Within MACE-MPA-0 (machine-learned potential), the lithium nickel chloride Li6NiCl8 (Fm-3m, #225) is found to have a bulk modulus of 32 GPa.
the tungsten oxide WO3 (Pm-3m, #221) ((001) biaxial strain, ε = +3%) was studied in LAK, where its computed band gap equals 0.9 eV. Experimentally, WO3 (P21/c) has a band gap of 2.8 eV (n-type).
Within PBEsol+D3(BJ), the indium telluride InTe (P6_3/mmc, #194) is found to have a volume of 34 Å³ per atom. In experiments on InTe (Fm-3m), the volume is 29.22 Å³/atom (diffraction).
Zn2SSe (P3m1, #156) was studied in r2SCAN, where its lattice constant a equals 3.905 Å, its lattice constant c equals 25.58 Å, its density equals 4.753 g/cm³ and its mean distance to the nearest neighbour equals 2.367 Å.
CrB-type YSi (Cmcm, #63) (+2.4% (100) biaxial strain, out-of-plane dimension fixed) was studied in PBE, where its mean distance to the nearest neighbour equals 2.773 Å, its shortest distance from Si to its first shell of neighbours equals 2.558 Å and its longest distance from Si to its first shell of neighbours equals 2.558 Å.
the manganese boride MnB2 (P6/mmm, #191) was studied in r2SCAN (remark: not the ground state; doubtful), where its bulk modulus equals 157 GPa. Measurements on it find a bulk modulus of 169.9 GPa (powder, X-ray diffraction in a diamond anvil cell).
Ge9Si5 (R3m, #160) ((0001) biaxial strain, ε = +1.6%) was studied in Tersoff (force field), where its energy relative to the unstrained cell equals 6.583 meV/atom and its mean in-plane stress, positive in tension equals 2.970 GPa.
Within r2SCAN, the hafnium tungsten carbide Hf3W3C5 (Cm, #8) is found to have a lattice constant a of 5.475 Å, a lattice constant b of 9.467 Å, a lattice constant c of 5.495 Å, a density of 14.20 g/cm³, a mean distance to the nearest neighbour of 2.124 Å and a β of the conventional cell of 109.6 °.
Hf5S6Se4 (P3m1, #156) ((0001) biaxial strain, ε = -2%) was studied in PBE+D3(BJ), where its strain normal to the (0001) plane equals 0.800 %.
Within optB88-vdW, WMoTe4 (P-6m2) (+1% biaxial strain in the (0001) plane) is found to have a volume of 28 Å³ per atom.
zinc-blende BP (F-43m, #216) ((001) biaxial strain, ε = +1.5%) was studied in PET-OMat-S (machine-learned potential) (remark: without LO-TO splitting), where its highest zone-center phonon equals 783 cm⁻¹. Experiment gives unstrained BP (zinc blende, F-43m) a highest zone-centre phonon of 794 cm⁻¹ (300 K, Raman scattering).
Within LDA, Al5P2As2Sb (I-4m2) is found to have an elastic constant C33 of 110.1 GPa, an elastic constant C44 of 50.88 GPa, a Poisson's ratio (Hill average) of 0.276, a Vickers hardness (empirical estimate) of 6.034 GPa, a longitudinal speed of sound in a polycrystal of 6.127 km/s and a transverse speed of sound in a polycrystal of 3.410 km/s.
Within LDA, Sn3SiC4 (P-43m, #215) ((001) biaxial strain, ε = +0.8%) is found to have a static dielectric constant of 13.
Sr3AgVO6 (R-3c) was studied in PBE+U, where its formation energy equals -2.6 eV per atom.
Within PBEsol, Mg2SSe (P3m1, #156) is found to have a volume of 24 Å³ per atom.
intermetallic Ba4TlCdSn2 (R-3m, #166) was studied in PBE (remark: without LO-TO splitting), where its highest zone-center phonon equals 89 cm⁻¹.
Fe3CoPt4 (C2/m) (+1% uniaxial strain along [001], other dimensions held) was studied in PBE, where its magnetic moment equals 1.5 μB per atom.
Within RPBE, the cobalt nickel silicide CoNi2Si6 (I4/mmm, #139) (applied [001]–[100] shear of +2.25%) is found to have a density of states within about 0.2 eV of the Fermi level of 0.172 states/eV per atom.
Sc3B5N8 (P3m1, #156) was studied in LDA, where its density of states within about 0.4 eV of the Fermi level equals 0.290 states/eV per atom.
Within PBE, trigonal Se (P3_121, #152) is found to have a density of 4.528 g/cm³, a mean distance to the nearest neighbour of 2.406 Å, a lattice constant c of 5.055 Å and a mean distance from the Se site to its 2 nearest neighbours of 2.406 Å. Experimentally, it has a density of 4.79 g/cm³ (metallic, 298 K) and a = 4.36, c = 4.96 Å (γ).
Within r2SCAN, the magnesium tin oxide Mg3SnO4 (Cm, #8) (remark: doubtful: it includes the strain energy of another functional's geometry) is found to have a formation energy of -2.5 eV per atom.
the hafnium zirconium selenide Hf2ZrSe6 (P-3m1, #164) ((0001) biaxial strain, ε = -0.8%) was studied in PBE+D3(BJ), where its lattice constant a equals 3.692 Å, its lattice constant c equals 18.25 Å, its density equals 7.106 g/cm³, its mean distance to the nearest neighbour equals 2.667 Å, its shortest distance from Zr to its first shell of neighbours equals 2.677 Å and its longest distance from Zr to its first shell of neighbours equals 2.677 Å.
the hafnium titanium carbide Hf4TiC5 (Immm, #71) ((100) biaxial strain, ε = +1.6%) was studied in r2SCAN, where its density of states within about 0.2 eV of the Fermi level equals 0.126 states/eV per atom, its energy relative to the unstrained cell equals 10.73 meV/atom and its mean in-plane stress, positive in tension equals 8.786 GPa.
Within PBEsol, the hafnium titanium silicide HfTi3Si4 (Pm, #6) ([001] axis strained uniaxially by -2.4%) is found to have a volume of 15 Å³ per atom.